First-principles data

ω-Ti, ε_biax = -1.5% in the (0001) plane by DFT-PBEsol (remark: without LO-TO splitting) => top zone-centre optical mode 227 cm^-1
B3 AlP, ε_biax = +2% in the (001) plane by GFN1-xTB (tight binding) => V/N 21.9 A^3/atom
VW (Pm-3m) by DFT-PBEsol => DOS within ~0.4 eV of EF 0.869 states/eV per atom, polycrystalline shear modulus in the Voigt-Reuss-Hill approximation 70.09 GPa, Young's modulus (Voigt–Reuss–Hill average) 193.2 GPa, ω_max(Γ) of the simulation cell 296.7 cm^-1, alloy formation energy referenced to the Im-3m phases of vanadium and tungsten -81.71 meV/atom, Poisson's ratio νH in the Hill approximation 0.379
AlWTiC (No. 186), same cell size and shape as TiWRuC by DFT-PBEsol => DOS within ~0.2 eV of EF 0.406 states/eV per atom
Li4I3Cl (No. 221) by DFT-PBE => θD^el 213.2 K
SnGaCaH (No. 156), same cell size and shape as CaGaGeH by TPSS => DOS within ~0.2 eV of EF 0.023 states/eV per atom
TaTiC2 (No. 123) by DFT-PBEsol => DOS within ~0.2 eV of EF 0.293 states/eV per atom, Fermi velocity averaged over the Fermi surface 7.019 10⁵ m/s, polycrystalline shear modulus in the Voigt-Reuss-Hill approximation 229.7 GPa, Young's modulus (Voigt–Reuss–Hill average) 552.1 GPa, C11 603.8 GPa, C12 204.4 GPa
B2NAs (P-4m2), -1.5% uniaxial strain along [110] by DFT-r2SCAN => V/N 9.5 A^3/atom
Nb2AlC MAX phase (P63/mmc) by DFT-r2SCAN => basal-plane resistivity due to electron-phonon scattering at 300 K 11.85 μΩ cm, phonon-induced electrical resistivity in the c direction at 300 K 60.12 μΩ cm, electron-phonon coupling strength λ 0.345, electronic mean free path at T = 300 K 8.999 nm [experiment: resistivity = 29 μΩ cm (300 K), resistivity = 29 μΩ cm (300 K)]
rocksalt PbSe (No. 225), P = 8 GPa by GFN1-xTB (tight binding) => V/N 24.2 A^3/atom [experiment: PbSe (Fm-3m) at ambient pressure: volume = 28.71 Å³/atom (diffraction)]
Y2PS (No. 123) by PET-OMAD-S (machine-learned potential) => isotropic aggregate VS 3.342 km s⁻¹, θD^el 400.0 K
ScYSb2 (No. 123) by DFT-PBEsol => V/N 26.7 A^3/atom
MoTiN2 (No. 44) by DFT-PBEsol => V/N 9.6 A^3/atom
SnCdSeTe (No. 156) by DFT (LDA) => DOS within ~0.2 eV of EF 0.066 states/eV per atom
cubic CsO4Cl (F-43m) by HSE06@PBE => computed band gap Eg 7.48 eV
Al2PSb (No. 156) by r²SCAN+D4 => hole eff. mass (directional harmonic avg.) 0.281 m₀
cubic HgF2 by MACE-MPA-0 (machine-learned potential) => V/N 15.2 A^3/atom [experiment: volume = 14.17 Å³/atom (diffraction)]
rutile-type ZnF2, +3% equibiaxial strain in (001), other strain components zero by DFT-PBEsol => computed Eg^dir 3.418 eV [experiment: unstrained ZnF2 (P42/mnm): band gap = 7.0 eV]
Al2GaP2As (No. 119) by PET-OMat-S+D3(BJ) (machine-learned potential) => polycrystalline shear modulus in the Voigt-Reuss-Hill approximation 45.05 GPa, Young's modulus (Voigt–Reuss–Hill average) 113.9 GPa, C11 150.4 GPa, C12 31.06 GPa, C13 60.32 GPa, C33 121.4 GPa
CaCN2 (No. 166) by DFT (LDA) => bulk modulus K 84 GPa
MoTi2CN2 (No. 156) by DFT-PBEsol (remark: without LO-TO splitting) => top zone-centre optical mode 677 cm^-1
NaCl-type LiBr, P = 10 GPa by GW (G0W0@PBE) => computed Eg^dir 8.136 eV [experiment: LiBr (Fm-3m) at ambient pressure: band gap = 7.6 eV]
antifluorite Na2O by GW (G0W0@PBE) => computed Eg^dir 3.661 eV
VWSi (F-43m) by DFT-PBEsol => DOS within ~0.2 eV of EF 0.858 states/eV per atom, Fermi velocity averaged over the Fermi surface 3.025 10⁵ m/s, spin polarization near the Fermi level -3.40 %, polycrystalline shear modulus in the Voigt-Reuss-Hill approximation 8.36 GPa, Young's modulus (Voigt–Reuss–Hill average) 24.67 GPa, C11 167.5 GPa
MoWC (No. 109) by DFT-PBEsol => electron-phonon resistivity at 300 K 21.2 μΩ cm
rock-salt BaS (Fm-3m) by MACE-MPA-0+D3(BJ) (machine-learned potential) => polycrystalline shear modulus in the Voigt-Reuss-Hill approximation 26.63 GPa, Young's modulus (Voigt–Reuss–Hill average) 66.88 GPa, C11 99.49 GPa, C12 18.72 GPa, C44 20.03 GPa, Poisson's ratio νH in the Hill approximation 0.256
MgGeN2 (I-42d) by PET-OMAD-S (machine-learned potential) => bulk modulus K 151 GPa
D022 Al3Ti, P = 3 GPa by DFT-PBEsol => V/N 15.2 A^3/atom
purple gold (Al2Au) by DFT-PBEsol => ΔEf -0.46 eV per atom [experiment: formation enthalpy = -30.2 kcal/mol (298 K)]
GaPt (No. 198) by DFT (LDA) => DOS within ~0.2 eV of EF 0.201 states/eV per atom
ZnHgSSe (No. 160) by Stillinger-Weber (force field) => bulk modulus K 68 GPa
ScGaAl2N4 (P-42m), +3.6% biaxial strain in the (001) plane by DFT-PBE => strain energy 17.05 meV/atom, average in-plane stress (tensile positive) 6.066 GPa